Simulation summary

Ge2 N2 Sr3 [P2<sub>1</sub>/m, #11]
functional: r²SCAN
enthalpy of formation: -0.8 eV atom⁻¹

In1 Pa1 Pt1 [F-43m, #216]
functional: r²SCAN
enthalpy of formation: -0.8 eV atom⁻¹

Na2BrCl5 [C2/m]
functional: r2SCAN+rVV10
enthalpy of formation: -1.1 eV atom⁻¹

Au1 Cl5 Cs2 Pd1 [P4/mmm, #123]
functional: LDA
enthalpy of formation: -1.3 eV atom⁻¹

O10 Te1 Th2 W1 [P-1, #2]
functional: r²SCAN
enthalpy of formation: -2.7 eV atom⁻¹

In1 Li2 Sc1 [Fm-3m, #225]
functional: r2SCAN+rVV10
enthalpy of formation: -0.3 eV atom⁻¹

O3 W1 [R3c, #161]
functional: r²SCAN
enthalpy of formation: -2.3 eV atom⁻¹
expt.: O3 W1 (P21/c): formation enthalpy -842.9 kJ/mol

H4 K2 O1 Rb2 [Fmm2, #42]
functional: rev-vdW-DF2
enthalpy of formation: -0.6 eV atom⁻¹

Au8 Pb1 Si1 [P-42m, #111]
functional: r²SCAN
enthalpy of formation: 0.1 eV atom⁻¹

K1 O5 Si1 Ta1 [Pba2, #32]
functional: r²SCAN
enthalpy of formation: -3.0 eV atom⁻¹

KAuCd4As2 [R-3m]
functional: r²SCAN
enthalpy of formation: -0.4 eV atom⁻¹

Ni1 P2 W1 [P6<sub>3</sub>/mmc, #194]
functional: r²SCAN
enthalpy of formation: -0.5 eV atom⁻¹

K1 Te2 Y1 [R-3m, #166]
functional: r2SCAN+rVV10
enthalpy of formation: -1.7 eV atom⁻¹

F4 Ga1 Li1 [Cmmm, #65]
functional: r2SCAN+U
enthalpy of formation: -3.0 eV atom⁻¹

F2 N1 Sc2 [P-3m1, #164]
functional: r2SCAN+rVV10
enthalpy of formation: -3.2 eV atom⁻¹

Li2GaGe [Fm-3m]
functional: GGA-PBE
enthalpy of formation: -0.3 eV atom⁻¹

Ge1 La1 Sb1 [Cmcm, #63]
functional: r2SCAN+rVV10
enthalpy of formation: -0.9 eV atom⁻¹

CaInSn2 [P4/mmm]
functional: r²SCAN
enthalpy of formation: -0.4 eV atom⁻¹

Ba6 Ge1 [P-31m, #162]
functional: r²SCAN
enthalpy of formation: -0.2 eV atom⁻¹

Ba1 H1 N1 [I4mm, #107]
functional: r²SCAN
enthalpy of formation: -0.7 eV atom⁻¹
expt.: Ba1 H1 N1 (Fm-3m): formation enthalpy -53.8 kcal/mol (298 K)

Cs2AgPdCl5 [P4/mmm]
functional: r²SCAN
enthalpy of formation: -1.4 eV atom⁻¹

Bi1 F4 Tl1 [P4/mmm, #123]
functional: r2SCAN+rVV10
enthalpy of formation: -2.4 eV atom⁻¹

chalcopyrite AgAlTe<sub>2</sub>
functional: r²SCAN
enthalpy of formation: -0.4 eV atom⁻¹

Li2Si4O9 [R3]
functional: r²SCAN
enthalpy of formation: -2.9 eV atom⁻¹